DFT results

Al2As2InSb (Cm) / PBE0+SOC / atomic volume 26.6 A^3/atom
Pd2AgZn (Fm-3m) / rVV10 / atomic volume 15.8 A^3/atom
PbSSe (Ima2) / TPSS / atomic volume 25.3 A^3/atom
Sn9Si (R3m) / LDA / atomic volume 31.5 A^3/atom
NiAl (Pmmn) / PBEsol / atomic volume 12.2 A^3/atom [experiment: NiAl (Pm-3m): volume 11.96 Å³/atom (diffraction)]
CrPt4V (Pmmm), -3% uniaxial deformation along [010] / r²SCAN (remark: doubtful) / atomic volume 14.5 A^3/atom
CaCu2Zn2 (I4/mmm) / PET-OMat-S (machine-learned potential) / atomic volume 17.9 A^3/atom
Ca2Mg3Pd (R-3m) / PBEsol / atomic volume 24.0 A^3/atom
Ga4GeSb2Se (I-42m) / HSE06 / atomic volume 26.5 A^3/atom
half-Heusler TiCoSb (F-43m), +0.75% biaxial strain in the (001) plane / PBEsol / atomic volume 16.6 A^3/atom
Sc2PdAu3 (P4mm) / PBEsol / atomic volume 17.5 A^3/atom
Ag2CdSnS4 (I-42m) / TM / atomic volume 24.2 A^3/atom
Ge3Sn2 (R-3m) / PBEsol / atomic volume 27.5 A^3/atom
CdP4 (P21/c) / LDA / atomic volume 19.5 A^3/atom [experiment: volume 20.67 Å³/atom (diffraction)]
CuLa2LiO2S2 (P-4m2), biaxial ε_∥ = -0.8%, (100) plane / SevenNet-0 (machine-learned potential) / atomic volume 17.1 A^3/atom
Al3InN2Sb2 (R3m) / r²SCAN / atomic volume 20.2 A^3/atom